DFT results

crystal & symmetry & system & theory & VBM depth below vacuum [eV] & lab value \\
\hline
rutile titanium dioxide(110) slab & - & film 9.7 angstroms in thickness & DFT-PBEsol & 7.44 & ionisation energy 8 eV ((110) face) \\
byströmite (magnesium antimonate) & - & (100)-oriented surface, film 4.7 angstroms in thickness & DFT-PBEsol & 8.07 & - \\
Cd2Zn3S4Se & R3m & (11-20) surface, 7.9 Å film & DFT (LDA) & 6.02 & - \\
AsB$_{2}$Sb(11$\bar{2}$0) slab & P3m1, no. 156 & film 7.1 angstroms in thickness & DFT-PBEsol & 5.01 & - \\
layered hexagonal aluminum nitride(0001) slab & P6$_{3}$/mmc, no. 194 & film 6.3 angstroms in thickness & DFT (LDA) & 5.73 & AlN (P63mc): ionisation energy 9.5 eV (air-exposed epitaxial film, unchanged after sputter and anneal, synchrotron ARUPS) \\
MgZnO2 & P3m1 & (11-20) surface, 4.9 Å film & DFT-PBE & 5.69 & - \\
arsenic triselenide & - & isolated sheet & revTPSS & 5.25 & - \\
AlAsGaSb(11$\bar{2}$0) slab & P3m1, no. 156 & film 4.2 angstroms in thickness & DFT-PBE & 5.35 & - \\
diamond cubic silicon(111) slab & Fd$\bar{3}$m, no. 227 & film thickness: 12.6 Å, termination: H & DFT-PBE & 4.78 & - \\
mercury selenide & - & (110) thin film, thickness ≈ 9 Å & WC & 5.29 & - \\
galena (lead sulfide) & - & (001)-oriented surface, film 14.8 angstroms in thickness & hybrid DFT (HSE06) & 4.57 & PbS (Fm-3m): ionisation energy 5 eV (photoemission threshold) \\
HgTe$_{2}$Zn(11$\bar{2}$0) slab & P3m1, no. 156 & film 6.7 angstroms in thickness & DFT-PBEsol & 5.33 & - \\
molybdenum disulfide & - & neutral vacant Mo site in a sheet, supercell of 36 atoms & hybrid DFT (HSE06) & 6.15 & - \\
lithium hafnate(100) slab & C2/m, no. 12 & film 18.7 angstroms in thickness & HSE06@PBE & 7.16 & - \\
Cd$_{2}$SSe(11$\bar{2}$0) slab & R3m, no. 160 & film 8.6 angstroms in thickness & HSE06@PBE & 6.47 & - \\
α-quartz beryllium fluoride(0001) slab & P3$_{1}$21, no. 152 & film 8.7 angstroms in thickness & PBE0@PBE & 11.96 & - \\